trigonal BeHg2Se2Te (P3m1, #156)
functional: HSE06 hybrid DFT
cell volume per atom: 26.9 Å³ per atom

Sr3ZrFeRuO9 (P3m1)
functional: r2SCAN meta-GGA
remark: doubtful
cell volume per atom: 12.3 Å³ per atom

trigonal WGeSi2O8 (P3, #143)
functional: PET-OMAD-S (machine-learned potential)
cell volume per atom: 18.5 Å³ per atom

tetragonal MoNi4 (I4/m, #87)
functional: optB86b-vdW
cell volume per atom: 11.4 Å³ per atom
experiment: volume 11.66 Å³/atom (diffraction)

monoclinic Ta2MoAl7Co (Cm, #8)
functional: PET-OMat-S (machine-learned potential)
cell volume per atom: 15.3 Å³ per atom

tetragonal Sr3Mg4Y (P4/mmm, #123)
functional: DFT (PBEsol)
cell volume per atom: 32.7 Å³ per atom

Zn3STe2 (C222), -1.5% biaxial strain in the (001) plane
functional: Stillinger-Weber (force field)
remark: doubtful: it relaxed to a cell whose proportions differ from the given one's by over 8%
cell volume per atom: 23.7 Å³ per atom

half-Heusler HfIrSb (F-43m)
functional: PET-OMat-S (machine-learned potential)
cell volume per atom: 21.1 Å³ per atom